DFT results

r²SCAN run on triclinic PdAuF5 [P-1] finished: hole mass (at 3° from a) = 0.34 m_e, hole mass (at 13° from [01−1]) = 2.3 m_e, hole mass (at 9° from [111]) = 10 m_e
r²SCAN+U run on tetragonal Mg6MnCrO8 [P4/mmm] finished: interband ε2 (0.5 eV) = 1.4, interband ε2 (0.75 eV) = 2.4, interband ε2 (1 eV) = 1.9, interband ε2 (1.25 eV) = 0.74, interband ε2 (1.5 eV) = 0.36, interband ε2 (2 eV) = 0.18
r²SCAN+U run on VSb3(PO4)6 [R3] finished: nearest neighbours (P–O) = 1.49 Å, nearest neighbours (Sb–O) = 1.95 Å, nearest neighbours (V–O) = 1.99 Å
r²SCAN+U run on Tl2CaFe3F12 [C2/m] finished: field gradient Vzz (Tl) = -7.55 ×10²¹ V/m², field gradient's asymmetry (Tl) = 0.26, field gradient Vzz (Ca) = -4.13 ×10²¹ V/m², field gradient's asymmetry (Ca) = 0.21, quadrupole coupling size (Ca) = 4.08 MHz, highest NQR line (Ca) = 0.869 MHz
r²SCAN run on SrPt2InSn [P21/m] finished: electrons per atom (filled shells, Sn 5s) = 1.5, band centre from the Fermi level (filled shells, Sn 5s) = -7.84 eV, electrons per atom (filled shells, Sn 5p) = 2.9, band centre from the Fermi level (filled shells, Sn 5p) = -3.44 eV
r²SCAN+rVV10 run on orthorhombic FrLi2As [Pmmn] finished: electron effective mass = 0.20 electron masses
r²SCAN run on tetragonal HfPt5Al [P4/mmm] finished: mean Bader charge (Hf) = 2.01 e, mean Bader charge (Pt) = -0.85 e, mean Bader charge (Al) = 2.22 e
r²SCAN run on tetragonal LaMg2AuGe [I4mm] finished: electrons per atom (filled shells, Ge 4s) = 1.5, band centre from the Fermi level (filled shells, Ge 4s) = -8.45 eV, electrons per atom (filled shells, Ge 4p) = 3.7, band centre from the Fermi level (filled shells, Ge 4p) = -2.21 eV
HSE run on orthorhombic LaLuO3 [Pnma] finished: calculated band gap = 6.36 eV; vs experiment: optical gap = 5.6 eV (at an unstated temperature, on a single crystal)
r²SCAN+rVV10 shifted to the HSE06 gap run on calcium monocarboaluminate (Ca4Al2(CO3)(OH)12·5H2O) finished: onset of direct absorption at 1 per μm = 6.79 eV, calculated onset above band gap = 0.30 eV, onset of direct absorption at 10 per μm = 8.32 eV, direct absorption at 589 nm = 0.00 per μm, efficiency of an ideal solar cell 0.5 μm thick by direct absorption = 0.0 %
r²SCAN+rVV10 run on orthorhombic K5Pb3As3 [Pnma] finished: hole mass (along b) = 0.17 m_e, hole mass (along a) = 0.92 m_e, hole mass (along c) = 6.1 m_e
r²SCAN run on skutterudite-type NiP3 finished: reflectance (450 nm) = 51 %, reflectance (550 nm) = 52 %, reflectance (633 nm) = 45 %, reflectance (650 nm) = 44 %
r²SCAN shifted to the HSE06 gap run on Bi3O2(AsO4)2 [P-1] finished: calculated onset above band gap = 0.03 eV, onset of direct absorption at 10 per μm = 1.22 eV, direct absorption at 589 nm = 17 per μm, efficiency of an ideal solar cell 0.5 μm thick by direct absorption = 29.7 %
r²SCAN+SOC run on orthorhombic RhBr2Cl [Fddd] finished: valence spin splitting = 0.00 meV, valence spin splitting coefficient α = 0.00 eV Å, conduction spin splitting = 0.00 meV, conduction spin splitting coefficient α = 0.00 eV Å
r²SCAN run on Ca3Au4Zn2Sn2 [P-3m1] finished: nearest neighbours (Au–Zn) = 2.66 Å, nearest neighbours (Au–Sn) = 2.71 Å, nearest neighbours (Ca–Au) = 3.11 Å
r²SCAN run on monoclinic Cu2Ag2AuZn2 [C2/m] finished: electrons per atom (filled shells, Zn 3d) = 10, band centre from the Fermi level (filled shells, Zn 3d) = -7.78 eV
r²SCAN run on monoclinic BaLaAlO4 [P2_1/m] finished: calculated least direct gap = 4.59 eV
r²SCAN run on rhombohedral TiTa3Cr8 [R3m] (remark: metallic, and in good metals electrons carry most of the heat) finished: bulk over shear modulus = 2.77, longitudinal sound speed = 5.98 km/s, transverse sound speed = 2.95 km/s, mean sound speed = 3.31 km/s, Debye temperature = 414 K, minimum lattice thermal conductivity = 1.2 W/(m K)
r²SCAN run on monoclinic BaO2 [C2/c] finished: electrons per atom (filled shells, Ba 5p) = 5.9, band centre from the valence band top (filled shells, Ba 5p) = -11.54 eV, electrons per atom (filled shells, O 2p) = 4.7, band centre from the valence band top (filled shells, O 2p) = -3.09 eV
r²SCAN+U+rVV10 run on CsCdMnCl6 [C2] finished: field gradient Vzz (Cs) = -6.78 ×10²¹ V/m², field gradient's asymmetry (Cs) = 0.09, quadrupole coupling size (Cs) = 0.563 MHz, highest NQR line (Cs) = 0.120 MHz, field gradient Vzz (Cd) = -5.57 ×10²¹ V/m², field gradient's asymmetry (Cd) = 0.67
r²SCAN run on tetragonal HfNi6Al [P4/mmm] finished: interband ε2 (3 eV) = 14, interband ε2 (5 eV) = 11
r²SCAN+rVV10 run on orthorhombic Sr3SnAs4 [Pnma] finished: volume = 28.8 Å³ per atom
r²SCAN+rVV10 shifted to the HSE06 gap run on cubic AgBi5Se8 [F-43m] finished: refractive index at long wavelengths = 3.45, electronic permittivity = 11.9, refractive index at 589 nm = 4.23, onset of direct absorption at 1 per μm = 1.80 eV, calculated onset above band gap = 0.19 eV, onset of direct absorption at 10 per μm = 1.95 eV
r²SCAN run on triclinic K6Pb2O5 [P-1] finished: electron density of states mass = 1.5 m_e, effective density of conduction states at 300 K = 4.8e+19 per cm³, distance to the next conduction band = 0.30 eV, hole mass = 10 m_e, hole density of states mass = 8.4 m_e, effective density of valence states at 300 K = 6.1e+20 per cm³